In3GaAs4 (R3m) (biaxial ε∥ = +0.8%, (0001) plane) was studied in GGA-PBEsol, where its wavenumber of the lowest-lying optical phonon at the Brillouin zone centre (negative if imaginary) equals 35.55 cm⁻¹.
KO3Br (R3m) was studied in PBE+D3, where its volume equals 17.6 Å³ per atom. Experimentally, it has a volume of 16.95 Å³/atom (diffraction).
rock-salt hafnium carbide (Fm-3m) (biaxial ε∥ = -0.8%, (001) plane) was studied in GGA-PBE (remark: without LO-TO splitting), where its top zone-centre optical mode equals 449 cm⁻¹.
Co3PtGeSi3 (R3) (biaxial ε∥ = -2.4%, (0001) plane) was studied in GGA-PBE, where its electronic DOS in a window of about ±0.2 eV centered on the Fermi energy equals 0.443 states/eV per atom and its average in-plane stress (tensile positive) equals -7.792 GPa.
Within vdW-DF-cx, Cu4AuAgSn4 (Pm) (using the Pd4AuAgSn4 cell parameters) is found to have an electronic DOS in a window of about ±0.2 eV centered on the Fermi energy of 0.359 states/eV per atom.
Within r2SCAN+rVV10, Pb2BiNbO6 (Pmm2) (at p = 4 GPa) is found to have a conduction-band effective mass of 0.48 mₑ.
Within PET-OMat-S (machine-learned potential), TiRuPtSi2 (I-4m2) is found to have a VRH shear modulus G of 63.85 GPa, a VRH-averaged elastic modulus E of 171.5 GPa, a c11 of 263.9 GPa, a c12 of 153.7 GPa, a c13 of 120.9 GPa and a c33 of 318.4 GPa.
An ultrathin sheet of antimony selenide was studied in GGA-PBEsol, where its calculated smallest valence-to-conduction band gap at the same k-point equals 0.834 eV.
An ultrathin sheet of mercuric chloride was studied in PBE0@PBE, where its calculated smallest valence-to-conduction band gap at the same k-point equals 4.618 eV.
Within PET-MAD-S 1.6 (machine-learned potential), Si4CGe3 (Pm) (+1.2% uniaxial strain along [001]) is found to have a strain energy of 1.770 meV per atom and an applied uniaxial stress (σ > 0 for tension) of 2.503 GPa.
Within MACE-MPA-0 (machine-learned potential), AuAl2Bi2 (C2/c) is found to have a VRH shear modulus G of 12.41 GPa and a VRH-averaged elastic modulus E of 34.62 GPa.
silver thiophosphate (Pmn21) (biaxial ε∥ = +3.6%, (001) plane) was studied in GGA-PBEsol, where its mh* (harmonic average over directions) equals 1.140 mₑ, its strain energy equals 12.59 meV per atom and its average in-plane stress (tensile positive) equals 2.986 GPa.
Within PET-OMat-S+D3(BJ) (machine-learned potential), Ca3Ag3As2P (P-62c) is found to have a volume of 20.2 Å³ per atom.
Ag3Cu3Sn2 (Amm2) was studied in GGA-PBEsol, where its ΔEf equals 0.02 eV per atom.
hafnium silicate (P-4m2) (at p = 5 GPa) was studied in GGA-PBEsol, where its volume equals 9.6 Å³ per atom. Experimentally, HfSiO4 (I41/amd) at ambient pressure has a volume of 10.73 Å³/atom (diffraction).
Within r²SCAN, Ag2InSn (P3m1) (biaxial ε∥ = +0.8%, (0001) plane) (remark: doubtful) is found to have an electronic DOS in a window of about ±0.2 eV centered on the Fermi energy of 0.347 states/eV per atom.